Q: What does PET-OMat-S (machine-learned potential) give for orthorhombic AlHf3N (Cmcm) (under biaxial strain of +2.25% in the (001) plane)?
A: The E_strained − E_unstrained is 14.12 meV/atom and the mean in-plane stress (negative in compression) is 5.578 GPa.

Task: estimate the optB88-vdW result for monoclinic SiSn (Cm) (under biaxial strain of +2% in the (100) plane).
Answer: electronic density of states near the Fermi level (within about 0.2 eV) 0.046 states/eV per atom

Q: What does PBE give for cubic Cd3ZnO4 (P-43m) (under biaxial strain of -0.5% in the (001) plane)?
A: The atomic volume is 15.5 Å3/atom.

Task: estimate the PBE result for α-sodium disulfide (under biaxial strain of +1.6% in the (0001) plane).
Answer: effective mass of electrons 0.38 m₀

Task: estimate the r²SCAN+D3(BJ) result for tetragonal B3P2As (I-4m2).
Answer: theoretical E_g 1.24 eV

Task: estimate the PBE+D3(BJ) result for trigonal SnZrSe4 (P-3m1) (under biaxial strain of +1.2% in the (0001) plane).
Answer: theoretical E_g 0.21 eV

Task: estimate the LDA result for monoclinic SnIn2HgMg2 (Pm).
Answer: heat of formation -0.15 eV atom⁻¹

Q: What does PBE give for orthorhombic TiSnPb2O6 (Pmm2)?
A: The cell parameter a is 4.024 Å, the unit-cell edge length b is 7.983 Å, the c-axis length is 4.310 Å, the crystal density is 8.120 g/cc and the average nearest-neighbor distance ⟨d_NN⟩ is 2.061 Å.

Task: estimate the PBEsol result for orthorhombic Pb4C3Ge (Amm2) (+2% [001] uniaxial strain).
Answer: maximum first-shell Ge–neighbour separation r_max 2.613 Å and average transverse strain -0.647 %

Task: estimate the PBE result for Y2ScNbO7 (Cm) (+2.4% biaxial strain in the (010) plane).
Answer: atomic volume 16.3 Å3/atom

Q: What does PBE+U give for MgFe10ZnO16 (Cm)?
A: The largest atomic spin magnetic moment is 4.300 Bohr magnetons.

Q: What does r2SCAN give for Ba3ZrTi2O9 (Pmm2) (+3.6% biaxial strain in the (001) plane) (remark: doubtful)?
A: The orientationally averaged effective hole mass (harmonic average) is 1.341 m₀.

Experimentally, CaSe (Fm-3m) has a smallest direct gap of 4.9 eV.
Task: estimate the HSE06+D3(BJ) result for rock-salt calcium selenide.
Answer: theoretical minimum direct band gap 4.081 eV

Task: estimate the PBE result for monoclinic Y4S5O (Cm).
Answer: mean radius of the first coordination shell around the yttrium site 2.687 Å

Task: estimate the MACE-MPA-0 (machine-learned potential) result for HgZnTe2 (R3m).
Answer: heat of formation -0.32 eV atom⁻¹

Task: estimate the PBEsol result for AuAg3In (R3m) (+1.5% biaxial strain in the (0001) plane).
Answer: atomic volume 18.2 Å3/atom

Q: What does HSE06@PBE give for orthorhombic HgAsNI2 (Amm2) (fixed HgPNI2 cell)?
A: The theoretical E_g is 1.89 eV.

Q: What does PBEsol give for tetragonal CrCuSr2O4 (P4/mmm) (remark: not the ground state)?
A: The magnetic moment is 0.46 Bohr magnetons per atom.

Q: What does HSE06 give for a two-dimensional (2D) nanosheet of As4Se3S3 (uniaxial ε = +1% along the shortest lattice translation)?
A: The theoretical minimum direct band gap is 3.101 eV.

Q: What does PBE give for monoclinic GeSi2N4 (Cc) (under biaxial strain of -1% in the (001) plane)?
A: The atomic volume is 10.2 Å3/atom.

Q: What does HSE06@PBE give for tetragonal Ga3P2As (I-4m2)?
A: The theoretical minimum direct band gap is 2.192 eV.

Q: What does PET-OMAD-S+D3(BJ) (machine-learned potential) give for trigonal MoSTe (P-3m1) (under biaxial strain of -3% in the (0001) plane)?
A: The atomic volume is 18.7 Å3/atom.

Task: estimate the PBE result for La2AuZn (P4/mmm) (+2.4% biaxial strain in the (001) plane, other dimensions held).
Answer: electronic density of states near the Fermi level (within about 0.2 eV) 0.982 states/eV per atom and mean in-plane stress (negative in compression) 2.717 GPa

Task: estimate the MS2 result for rhombohedral AlBiSc2O6 (R3).
Answer: atomic volume 11.6 Å3/atom

Measurements on AgGaS2 (I-42d) find a formation enthalpy of -302.8 kJ/mol, or -0.7846 eV/atom (298 K, EMF).
Task: estimate the LDA result for orthorhombic AGS (AgGaS2) (Amm2) (remark: doubtful: it includes the strain energy of another functional's geometry).
Answer: heat of formation -0.44 eV atom⁻¹

Q: What does PBEsol give for trigonal NbTiCrN3 (P-3m1) (P-3m1 ordering, 33% unlike pairs) (remark: doubtful)?
A: The electronic density of states near the Fermi level (within about 0.4 eV) is 0.445 states/eV per atom, the largest atomic spin magnetic moment is 2.269 Bohr magnetons and the energy difference ΔE with respect to the P3m1 ordered configuration is -1.048 meV/atom.

Q: What does PET-MAD-S 1.6 (machine-learned potential) give for orthorhombic YAg2Te2F (Cmmm)?
A: The atomic volume is 26.3 Å3/atom.

Q: What does PBEsol give for CoPtNi6 (P4/mmm)?
A: The crystal density is 11.39 g/cc, the average nearest-neighbor distance ⟨d_NN⟩ is 2.455 Å, the cell parameter a is 3.542 Å, the c-axis length is 7.041 Å and the mean Co-site bond distance (CN = 12) is 2.460 Å.

Q: What does PBEsol give for tetragonal PdCs2F4 (I4/mmm)?
A: The electronic density of states near the Fermi level (within about 0.2 eV) is 0.240 states/eV per atom.

Q: What does LDA give for graphite (carbon) (P63/mmc) (+3% (0001) biaxial strain, out-of-plane dimension fixed)?
A: The E_strained − E_unstrained is 58.57 meV/atom and the mean in-plane stress (negative in compression) is 34.27 GPa.

Task: estimate the PBE result for tetragonal Al2LuLaO6 (I-42m) (pressurized to 6 GPa).
Answer: cell parameter a 5.227 Å, c-axis length 7.495 Å, crystal density 7.522 g/cc, average nearest-neighbor distance ⟨d_NN⟩ 1.981 Å, shortest La–X distance (X in the first shell) 2.467 Å and maximum first-shell La–neighbour separation r_max 2.854 Å

Task: estimate the GLLB-SC result for monoclinic HfSi2N4 (Cc).
Answer: theoretical E_g 3.77 eV